{"formula": "Pt₆GeSi₂", "sg": "P-6, #174", "xc": "GGA-PBEsol", "E_form [eV atom⁻¹]": -0.58}
{"formula": "M'-type lutetium tantalate", "case": "uniaxial ε_[010] = +1.5%, ε⊥ = 0", "xc": "r²SCAN", "average electron effective mass [m_e]": 2.06}
{"formula": "lead hafnium titanium oxide Pb₂HfTiO₆", "sg": "P4/mmm, #123", "xc": "r²SCAN+rVV10", "calculated smallest valence-to-conduction band gap at the same k-point [eV]": 1.989}
{"formula": "HgZn₃S₂Se₂", "sg": "Pmm2, #25", "xc": "PBEsol+D3(BJ)", "average volume per atom [Å³ per atom]": 22.0}
{"formula": "FePtNi2", "sg": "P2/m", "xc": "GGA-PBEsol", "E_form [eV atom⁻¹]": -0.12}
{"formula": "CaZrO3", "sg": "P3m1", "xc": "GGA-PBE", "lowest optical-branch frequency at the BZ center (negative for an imaginary mode) [cm-1]": 158.5, "ε∞ (isotropic average)": 4.581, "directionally averaged long-wavelength refractive index": 2.140, "Δn (ne − no)": -0.073, "measured": "CaZrO3 (orthorhombic perovskite, Pnma): refractive index 2.06 (at 589 nm, greatest principal value)"}
{"formula": "calcium cadmium zinc oxide Ca₂CdZnO₄", "sg": "P4/mmm, #123", "xc": "GGA-PBE", "E_form [eV atom⁻¹]": -2.01}
{"formula": "Pb₂OF₂", "sg": "C2/m, #12", "case": "lattice parameters set to Sn₂OF₂ values", "xc": "r²SCAN+rVV10", "mean nearest-neighbor separation [Å]": 2.203, "average first-shell bond length around the Pb site [Å]": 2.283}
{"formula": "intermetallic Pt₂AuAg", "sg": "P2/m, #10", "case": "under biaxial strain of -1.5% in the (001) plane", "xc": "EAM (force field)", "strain energy [meV atom⁻¹]": 6.186, "⟨σ∥⟩ (tension positive) [GPa]": -4.345}
{"formula": "magnesium zinc bismuth iodide MgZnBiI", "sg": "P3m1, #156", "xc": "SevenNet-0 (machine-learned potential)", "remark": "doubtful: it relaxed to a cell whose proportions differ from the given one's by over 8%; without LO-TO splitting", "maximum zone-center phonon frequency (no LO-TO splitting) [cm-1]": 218}
{"formula": "ordered In₀.₅Ga₀.₅S", "case": "sheet, lattice parameters set to InGaSe₂ values", "xc": "r²SCAN", "lowest optical-branch frequency at the BZ center (negative for an imaginary mode) [cm-1]": 58.05}
{"formula": "ordered AlAs₀.₈Sb₀.₂", "sg": "Cm, #8", "xc": "GGA-PBEsol", "remark": "doubtful", "average electron effective mass [m_e]": 0.32}
{"formula": "selenium", "sg": "Pm-3m, #221", "xc": "PBE+D3(BJ)", "average volume per atom [Å³ per atom]": 21.7, "measured": "Se (P21/c): volume 28.47 Å³/atom (173 K, diffraction)"}
{"formula": "NaMg2Ta3O10", "sg": "P4/mmm", "xc": "SevenNet-l3i5+D3(BJ) (machine-learned potential)", "E_form [eV atom⁻¹]": -2.51}
{"formula": "VSi4C5", "sg": "Imm2", "case": "on the lattice of NbSi4C5", "xc": "GGA-PBEsol", "near-Fermi-level density of states (DOS, window half-width ≈ 0.2 eV) [states/eV per atom]": 0.304, "spin polarization near EF [%]": 89.79, "largest on-site spin moment [μB]": 0.686}
{"formula": "ordered Ge₀.₅Si₀.₅O₂", "sg": "P2₁, #4", "xc": "PW91", "calculated smallest valence-to-conduction band gap at the same k-point [eV]": 4.047}